{"compound": "MgTe", "space_group": "P42/mnm, tetragonal", "system": "(100) face, 15.5 Å slab", "experiment": "bulk MgTe (phase not stated): band gap = 3.6 eV", "method": "hybrid DFT (HSE06)", "calculated bandgap energy [eV]": 3.30}
{"compound": "SrSnSeTe", "space_group": "Pmm2", "system": "Ag substituting for Sr, 1 in 8", "method": "hybrid DFT (HSE06)", "calculated largest E_g near the Fermi energy [eV]": 0.583, "calculated gap between the highest occupied and lowest unoccupied levels [eV]": 0.000}
{"compound": "Cu2HgSnS4", "space_group": "Fmm2, orthorhombic", "experiment": "Cu2HgSnS4 (I-42m): band gap = 0.83 eV (powder, UV/Vis/NIR diffuse reflectance)", "method": "PBEsol+D3(BJ)", "calculated bandgap energy [eV]": 0.00}
{"compound": "CdZn4SeTe4", "space_group": "Cm, monoclinic", "system": "Cd_Te⁰ defect (site 4 of 4), supercell size: 30 atoms, reference: pure elements", "method": "DFT (LDA)", "remark": "doubtful: it includes the strain energy of another functional's geometry", "formation enthalpy [eV]": 3.20}
{"compound": "Cr6AlP", "space_group": "Pm-3", "method": "PBEsol+DMFT", "maximum long-time d-shell magnetic moment in the paramagnetic phase [μ_B]": 0.156, "maximum short-time (τ = 0) d-shell moment [μ_B]": 1.937}
{"compound": "Mg3La", "space_group": "P63/mmc, hexagonal", "system": "(0001) face, 10.5 Å slab", "method": "DFT (PBEsol)", "remark": "doubtful", "DOS within ~0.2 eV of E_F [states/eV per atom]": 0.832}
{"compound": "tiemannite (HgSe)", "system": "Cu_Hg defect, sublattice concentration 1/16", "method": "hybrid DFT (HSE06)", "remark": "doubtful: it includes the strain energy of another functional's geometry", "substitutional energy [eV]": 0.74}
{"compound": "V3Fe", "space_group": "Pm-3n, cubic", "system": "Cr_Fe defect, sublattice concentration 1/8", "method": "OFR2", "DOS within ~0.4 eV of E_F [states/eV per atom]": 0.889}
{"compound": "Li2CdGeO4", "space_group": "Pmn21", "system": "Zn substituting for Cd, 1 in 4", "method": "DFT (PBEsol)", "reflectance at 589 nm [%]": 11.11, "real refractive index (589 nm)": 2.000, "extinction coefficient at 589 nm": 0.000, "real refractive index (193 nm)": 1.924, "extinction coefficient at 193 nm": 0.550}
{"compound": "RbAlO2", "space_group": "I-42d, tetragonal", "system": "(110) face, 15.8 Å slab", "method": "WC", "conduction band minimum below the vacuum level [eV]": 1.27}
{"compound": "MgTiF6", "space_group": "R-3", "system": "Au substituting for Mg, 1 in 4", "method": "r²SCAN+D3(BJ)-ATM", "net μ_spin per cell [μ_B]": 1, "largest single-site spin moment (m_max) [μ_B]": 0.674}
{"compound": "Sr2MgAu", "system": "(110)-oriented slab, approximately 8 Å thick, indexed in the ordered unit cell, with Ag on the outermost Au sites", "method": "DFT (r2SCAN)", "remark": "doubtful", "DOS within ~0.2 eV of E_F [states/eV per atom]": 0.888}
{"compound": "Sr2Zn2As3", "space_group": "C2/m, monoclinic", "system": "Hg_Zn defect (site 1 of 2), sublattice concentration 1/12", "method": "r²SCAN+D3(BJ)", "substitutional energy [eV]": 0.74}
{"compound": "LaTiSb2", "space_group": "P4/nmm, tetragonal", "system": "(101) face, 11.9 Å slab", "method": "hybrid DFT (HSE06)", "remark": "doubtful: it includes the strain energy of another functional's geometry", "surface energy [J/m²]": 0.98}
{"compound": "BaSr3Ir2O9", "space_group": "P-3m1, trigonal", "method": "MACE-MPA-0 (machine-learned potential)", "bulk elastic modulus [GPa]": 80}
{"compound": "SrAu4Zn6", "space_group": "P-6m2, hexagonal", "system": "Cd_Au defect (9-fold site), Cd doping level: 12.5%", "method": "DFT (PBEsol)", "DOS within ~0.4 eV of E_F [states/eV per atom]": 0.368}
{"compound": "ordered CoGe0.375Si0.625", "space_group": "R3, rhombohedral", "system": "B_i⁰ defect, supercell size: 64 atoms, reference: pure elements", "method": "DFT (PBEsol)", "formation enthalpy [eV]": 2.47}
{"compound": "BaCaCuN", "space_group": "Cmcm", "method": "r²SCAN+D3(BJ)-ATM", "ΔH_f [eV atom⁻¹]": -0.49}
{"compound": "MgScPt", "space_group": "Pnma, orthorhombic", "system": "(001) face, 4.1 Å slab", "method": "hybrid DFT (HSE06)", "remark": "doubtful: it includes the strain energy of another functional's geometry", "surface energy [J/m²]": 1.07}
{"compound": "Rb3NbS2Te2", "space_group": "Fmm2, orthorhombic", "method": "hybrid DFT (HSE06)", "ΔH_f [eV atom⁻¹]": -1.14}
{"compound": "VCr3", "space_group": "P4/mmm, tetragonal", "system": "v_V⁰ defect, V-rich limit, 32-atom supercell", "method": "hybrid DFT (HSE06)", "remark": "doubtful: it includes the strain energy of another functional's geometry", "formation enthalpy [eV]": 4.72}
{"compound": "RbAuO", "space_group": "I4/mmm", "method": "hybrid DFT (HSE06)", "ΔH_f [eV atom⁻¹]": -0.80}
{"compound": "HfPt4S4Se6", "space_group": "Cm, monoclinic", "system": "atomically thin sheet, 1L", "method": "HSE06+D3(BJ)", "ionization potential (IP) [eV]": 5.81}
{"compound": "ZrCoSi", "space_group": "P21/m, monoclinic", "system": "Al_Si defect (next to 3 Co and 6 Zr), sublattice concentration 1/12", "method": "r²SCAN+rVV10", "remark": "doubtful: it includes the strain energy of another functional's geometry", "substitutional energy [eV]": 1.54}
{"compound": "Cd8S3Se5", "space_group": "P3m1", "system": "neutral S vacancy (site 3 of 3), 48-atom cell", "method": "DFT (r2SCAN)", "calculated largest E_g near the Fermi energy [eV]": 1.230, "calculated gap between the highest occupied and lowest unoccupied levels [eV]": 1.230}
{"compound": "MoRu2", "space_group": "P63/mmc, hexagonal", "system": "(0001) face, 13.0 Å slab", "method": "HSEsol", "DOS within ~0.2 eV of E_F [states/eV per atom]": 0.761}
{"compound": "Cu2MoSe4", "space_group": "I-42m, tetragonal", "system": "V_Cu⁰ defect, 35 atoms per supercell", "method": "r²SCAN+rVV10", "calculated largest E_g near the Fermi energy [eV]": 0.973, "calculated gap between the highest occupied and lowest unoccupied levels [eV]": 0.000}
{"compound": "ScInS3", "system": "V_Sc⁰ defect in a sheet, 20 atoms per supercell", "method": "hybrid DFT (HSE06)", "net μ_spin per cell [μ_B]": 1}
{"compound": "Ti2GaC MAX phase", "space_group": "P63/mmc, hexagonal", "system": "Mn_Ga defect, sublattice concentration 1/8", "method": "hybrid DFT (HSE06)", "substitutional energy [eV]": 1.61}
{"compound": "YZrAs", "space_group": "I4/mmm, tetragonal", "system": "(100) face, 8.1 Å slab", "method": "DFT (PBEsol)", "work function φ [eV]": 3.52}
{"compound": "BaIn2Sb", "space_group": "P4mm, tetragonal", "system": "V_In⁰ defect, 32 atoms per supercell", "method": "r²SCAN+SOC", "DOS within ~0.4 eV of E_F [states/eV per atom]": 0.251}
{"compound": "HfS3", "space_group": "P21/m, monoclinic", "system": "Nb_Hf defect, sublattice concentration 1/12", "method": "r²SCAN+D3(BJ)", "lattice parameter a [Å]": 5.094, "lattice parameter b [Å]": 3.573, "c lattice constant [Å]": 8.982, "avg. dopant–NN distance (8 neighbors) [Å]": 2.570, "change in cell volume per atom [%]": -0.656}